InCuAl2O4 (space group P-6m2, No. 187) by MACE-MPA-0 (machine-learned potential) (remark: without LO-TO splitting) -> highest zone-center phonon 723 cm-1
Ni4PtGe3 (space group Pm, No. 6) by PET-OMat-S (machine-learned potential) (remark: without LO-TO splitting) -> highest zone-center phonon 295 cm-1
Pb3HgTe4 (space group R3m, No. 160) by SevenNet-0 (machine-learned potential) (remark: without LO-TO splitting) -> highest zone-center phonon 127 cm-1
HfZrO4 (space group P-4m2, No. 115), biaxial ε∥ = -1%, (001) plane by MACE-MPA-0 (machine-learned potential) (remark: without LO-TO splitting) -> highest zone-center phonon 651 cm-1
TaWO4 (space group P-42_1m, No. 113) by PET-OMat-S (machine-learned potential) (remark: doubtful: it relaxed to a cell whose proportions differ from the given one's by over 8%; without LO-TO splitting) -> highest zone-center phonon 788 cm-1
MnCoPdFe (space group P4mm) by MACE-MPA-0 (machine-learned potential) (remark: without LO-TO splitting) -> highest zone-center phonon 216 cm-1
zinc-blende CdS by PET-OMat-S (machine-learned potential) (remark: without LO-TO splitting) -> highest zone-center phonon 217 cm-1 [experiment: CdS (F-43m): highest zone-centre phonon 246 cm⁻¹ (film, 4.1 nm, 100 K, in situ resonant Raman)]
Na3Cl2Br (space group P-6m2, No. 187) by GGA-PBEsol (remark: without LO-TO splitting) -> highest zone-center phonon 241 cm-1
Ba2ScTaO6 (space group P4/mmm, No. 123), biaxial ε∥ = -2.4%, (001) plane by GGA-PBE (remark: without LO-TO splitting) -> highest zone-center phonon 691 cm-1
CuPt-ordered In2PAs (space group R3m) by PBE+D3(BJ) (remark: without LO-TO splitting) -> highest zone-center phonon 303 cm-1
ZnO (space group P4_2/mnm, No. 136) by BLYP (remark: without LO-TO splitting) -> highest zone-center phonon 572 cm-1 [experiment: ZnO (P63mc): highest zone-centre phonon 552 cm⁻¹ (the silent B1 mode, at 10 K, by inelastic neutron scattering, on a single crystal)]
cubic perovskite BaMoO3 (space group Pm-3m), at 20 GPa by GGA-PBE (remark: without LO-TO splitting) -> highest zone-center phonon 656 cm-1